Benchmark for Na3AgIn2 (Fd-3m)

Volume. Calculations give 26.53 Å³/atom with DFT (r2SCAN). In the lab it is 26.87 Å³/atom (diffraction).

Lattice constant a. Calculations give 13.54 Å with DFT (PBEsol) and 13.64 Å with DFT (r2SCAN). Measurements give 13.714 Å (diffraction structure determination).